Calculated properties

1. copper manganese platinum sulfide (CuMnPtS$_4$) [Imma, no. 74]: r2SCAN meta-GGA formation energy -0.62 eV per atom
2. barium zinc silicide (Ba$_2$ZnSi) [P2$_1$/m, no. 11]: r2SCAN meta-GGA permittivity at 633 nm (ε1) 3.9, permittivity at 633 nm (ε2) 11
3. niobium iron boride (NbFeB$_2$) [Pnma, no. 62]: r2SCAN meta-GGA resistivity times mean free path along worst axis 33.8 ×10⁻¹⁶ Ω m²
4. strontium tin telluride (SrSnTe$_2$) [P4/mmm, no. 123]: r2SCAN+rVV10 elastic constant (C11) 73.8 GPa, elastic constant (C12) 40.5 GPa, elastic constant (C13) 9.0 GPa, elastic constant (C33) 105 GPa, elastic constant (C44) 11.5 GPa, elastic constant (C66) 49.7 GPa
5. zinc tin fluoride (Zn$_2$SnF$_6$) [P-31m, no. 162]: r2SCAN meta-GGA mean Bader basin volume (Zn) 8.6 Å³, mean Bader basin volume (Sn) 20.1 Å³, mean Bader basin volume (F) 14.7 Å³
6. La-Co-Ni compound La$_6$Co$_2$Ni [P-31m, no. 162]: r2SCAN+rVV10 elastic constant (C11) 42.3 GPa, elastic constant (C12) 18.1 GPa, elastic constant (C13) 12.0 GPa, elastic constant (C33) 28.3 GPa, elastic constant (C44) 4.0 GPa, elastic constant (C15) 2.4 GPa
7. lithium scandium zirconium selenide (Li$_2$Sc$_2$ZrSe$_6$) [C2/m, no. 12]: r2SCAN meta-GGA electron density of states mass 1.5 m_e, effective density of conduction states at 300 K 4.8e+19 per cm³, distance to the next conduction band 0.30 eV, hole mass 0.51 m_e, hole density of states mass 1.1 m_e, effective density of valence states at 300 K 3e+19 per cm³
8. Hg3HfS2Cl6 [P21/c]: r2SCAN+rVV10 electrons per atom (filled shells, Hg 5d) 9.9, band centre from the valence band top (filled shells, Hg 5d) -5.53 eV, electrons per atom (filled shells, Hf 5d) 2.4, electrons per atom (filled shells, S 3p) 4.7, band centre from the valence band top (filled shells, S 3p) -2.15 eV, electrons per atom (filled shells, Cl 3p) 5.5
9. Bi2InTaO7 [Imma]: r2SCAN shifted to the HSE06 gap + spin-orbit coupling refractive index at long wavelengths 2.44, electronic permittivity 5.97, refractive index at 589 nm 2.59, birefringence at long wavelengths 0.044, birefringence at 589 nm 0.066, Abbe number 12
10. Ce6Mg23P [Fm-3m]: r2SCAN meta-GGA volume 25.6 Å³ per atom; vs experiment: volume = 25.68 Å³/atom (298 K, diffraction)
11. Ir-Ga compound Ir$_2$Ga [P2/m, no. 10]: r2SCAN meta-GGA mean Bader charge (Ir) -0.43 e, mean Bader charge (Ga) 0.87 e
12. Hf-Ir-Cu compound Hf$_4$Ir$_3$Cu [Pmm2, no. 25]: r2SCAN meta-GGA interband ε2 (3 eV) 14, interband ε2 (5 eV) 13
13. Nb$_4$SnB$_2$P [P-6m2, no. 187]: r2SCAN meta-GGA shear modulus 113 GPa, Young's modulus 281 GPa, Poisson ratio 0.24, density 7.36 g/cm³, hydrostatic bulk modulus 181 GPa, universal anisotropy index 0.29
14. Mg-Ag-Zn compound Mg$_8$Ag$_6$Zn [R-3, no. 148]: r2SCAN meta-GGA resistivity times mean free path along worst axis 11.6 ×10⁻¹⁶ Ω m²
15. Zr-Ni-In compound Zr$_2$Ni$_2$In [Cmmm, no. 65]: r2SCAN meta-GGA colour CIELAB (L*) 77, colour CIELAB (a*) -1, colour CIELAB (b*) 0.00, colour CIELAB (C*) 1
16. Pb3HgO3 [R-3]: r2SCAN+rVV10 formation energy -0.99 eV per atom
17. C$_4$H$_8$N$_2$NiO$_6$ [P2$_1$/c, no. 14]: HSE06 hybrid DFT sizes of the largest moments within atomic spheres (Ni) 1.73 μB
18. iron trihydride [Pm-3m, no. 221]: r2SCAN meta-GGA magnetic moment 0.00 μB per atom
19. Co2Sn3Te3 [R-3]: r2SCAN meta-GGA mean Bader basin volume (Co) 13.8 Å³, mean Bader basin volume (Sn) 23.7 Å³, mean Bader basin volume (Te) 30.4 Å³
20. NaEu(C$_2$O$_4$)(SO$_3$)·3H$_2$O [P-1, no. 2]: r2SCAN+rVV10 shifted to the HSE06 gap calculated onset above band gap 0.02 eV, onset of direct absorption at 10 per μm 2.22 eV, direct absorption at 589 nm 0.00 per μm, efficiency of an ideal solar cell 0.5 μm thick by direct absorption 16.7 %
21. strontium cerium silver selenide (SrCeAgSe$_3$) [Cmcm, no. 63]: r2SCAN+rVV10 magnetic moment 0.00 μB per atom
22. AgHP$_2$O$_6$ [C2/c, no. 15]: r2SCAN+rVV10 shifted to the HSE06 gap onset of direct absorption at 1 per μm 4.43 eV, calculated onset above band gap 0.39 eV, onset of direct absorption at 10 per μm 5.41 eV, direct absorption at 589 nm 0.00 per μm, efficiency of an ideal solar cell 0.5 μm thick by direct absorption 0.0 %
23. magnesium manganese aluminum oxide (Mg$_{30}$MnAlO$_{32}$) [P4/mmm, no. 123]: r2SCAN+U nearest neighbours (Al–O) 1.84 Å, nearest neighbours (Mg–O) 2.00 Å, nearest neighbours (Mn–O) 2.20 Å
24. CeS [Fm-3m]: r2SCAN meta-GGA electrons per atom (filled shells, Ce 5d) 2.1, electrons per atom (filled shells, Ce 4f) 1.2, band centre from the Fermi level (filled shells, Ce 4f) -0.53 eV, electrons per atom (filled shells, S 3p) 4.5, band centre from the Fermi level (filled shells, S 3p) -4.73 eV